First-principles data

With PET-OMat-S (machine-learned potential), we obtain for an isolated sheet of TaSnTe$_{4}$ (tantalum tin telluride) an enthalpy of formation of -0.23 eV/atom.

With PET-OMat-S+D3(BJ) (machine-learned potential), we obtain for In5GaP6 (P-4m2) an enthalpy of formation of -0.21 eV/atom.

With GGA-PBE, we obtain for tetragonal intermetallic AgCuAu$_{2}$ (P4/mmm) an enthalpy of formation of -0.06 eV/atom.

Calculations on Ga2InAlSb4 (P3m1) with GGA-PBEsol yield an enthalpy of formation of -0.08 eV/atom.

Calculations on tetragonal HfSnSiGeO$_{8}$ (I$\bar{4}$m2) with GGA-PBE (remark: doubtful: it includes the strain energy of another functional's geometry) yield an enthalpy of formation of -2.30 eV/atom.

Calculations on cubic intermetallic Co$_{2}$FeTl (Fm$\bar{3}$m) with GGA-PBEsol yield an enthalpy of formation of 0.31 eV/atom.

Calculations on CdNiCl4 (I-4) with GGA-PBE yield an enthalpy of formation of -0.78 eV/atom.

With SevenNet-0 (machine-learned potential), we obtain for tetragonal ZnGa$_{2}$SiO$_{6}$ (P4/mmm) an enthalpy of formation of -0.99 eV/atom.

Calculations on hexagonal Sm$_{2}$V$_{12}$AlSi$_{11}$ (samarium vanadium aluminum silicide) (P$\bar{6}$m2) with GGA-PBE yield an enthalpy of formation of -0.45 eV/atom.

Calculations on orthorhombic intermetallic Mn$_{5}$FeSn$_{2}$ (Amm2) with LDA (remark: doubtful: it includes the strain energy of another functional's geometry) yield an enthalpy of formation of 0.23 eV/atom.

Calculations on MnPtAs (F-43m) with GGA-PBE yield an enthalpy of formation of -0.35 eV/atom.

With GGA-PBEsol, we obtain for ZrCoBi (F-43m) an enthalpy of formation of -0.50 eV/atom.

With PET-OMat-S (machine-learned potential), we obtain for hexagonal CoTe (cobalt(II) telluride) (P6$_{3}$/mmc) an enthalpy of formation of -0.06 eV/atom. Measurements on CoTe (P63/mmc) find a formation enthalpy of -38 kJ/mol (298 K).

With GGA-PBE, we obtain for orthorhombic KCuInS$_{3}$ (potassium copper indium sulfide) (Imm2) an enthalpy of formation of -0.36 eV/atom.

With LDA, we obtain for rock-salt SnSb (Fm-3m) (remark: doubtful: it includes the strain energy of another functional's geometry) an enthalpy of formation of -0.03 eV/atom.

With MACE-MPA-0 (machine-learned potential), we obtain for monoclinic Li$_{2}$TaNbO$_{6}$ (lithium tantalum niobium oxide) (Cm) an enthalpy of formation of -2.67 eV/atom.

With MACE-MPA-0 (machine-learned potential), we obtain for rhombohedral SnZn$_{4}$O$_{5}$ (tin zinc oxide) (R3m) an enthalpy of formation of -1.44 eV/atom.

Calculations on tetragonal SiGeO$_{4}$ (P$\bar{4}$2$_{1}$m) with r²SCAN (remark: doubtful: it includes the strain energy of another functional's geometry) yield an enthalpy of formation of -2.36 eV/atom.

With rev-vdW-DF2, we obtain for hexagonal TiSeTe (P$\bar{6}$m2) an enthalpy of formation of -0.79 eV/atom.

With GGA-PBEsol, we obtain for Hf2TiMoO8 (P2, monoclinic) an enthalpy of formation of -3.00 eV/atom.

With PBE+D3(BJ), we obtain for trigonal W$_{2}$MoNbS$_{8}$ (tungsten molybdenum niobium sulfide) (P3m1) an enthalpy of formation of -1.02 eV/atom.

With MACE-MPA-0 (machine-learned potential), we obtain for rhombohedral ZrCrN$_{2}$ (zirconium chromium nitride) (R$\bar{3}$m) an enthalpy of formation of -1.00 eV/atom.

With PBE+D3(BJ), we obtain for tetragonal Li$_{2}$CdSiSe$_{4}$ (I$\bar{4}$) an enthalpy of formation of -0.81 eV/atom.

With r²SCAN, we obtain for rock-salt yttrium arsenide (Fm$\bar{3}$m) an enthalpy of formation of -1.84 eV/atom. As measured, it has a formation enthalpy of -324 kJ/mol, or -1.68 eV/atom (298 K, thermochemical tables).

Calculations on AgSbSe2 (P3m1) with GGA-PBEsol yield an enthalpy of formation of -0.05 eV/atom. Experiment gives AgSbSe2 (Fm-3m) a formation enthalpy of -0.236 eV/atom (298 K, EMF).

Calculations on hexagonal intermetallic Ru$_{2}$PtNi (P$\bar{6}$m2) with r²SCAN+rVV10 yield an enthalpy of formation of 0.18 eV/atom.

With PET-MAD-S 1.6 (machine-learned potential), we obtain for orthorhombic LaGaTe$_{2}$H$_{2}$ (Pmm2) an enthalpy of formation of -0.44 eV/atom.

With PBE+D3(BJ), we obtain for Cd3SSe2 (Cm) (remark: doubtful: it includes the strain energy of another functional's geometry) an enthalpy of formation of -0.59 eV/atom.

With BLYP, we obtain for rhombohedral Hg$_{4}$ZnS$_{5}$ (mercury zinc sulfide) (R3m) an enthalpy of formation of -0.42 eV/atom.

Calculations on Pd4SiGe3 (I4mm) with MACE-MPA-0 (machine-learned potential) yield an enthalpy of formation of -0.40 eV/atom.

With r²SCAN, we obtain for Sr2ZrNbO6 (P4/mmm) (started as P4mm) an enthalpy of formation of -3.35 eV/atom.

Calculations on orthorhombic Hf$_{2}$TiO$_{6}$ (hafnium titanium oxide) (Immm) with MACE-MPA-0 (machine-learned potential) yield an enthalpy of formation of -3.40 eV/atom.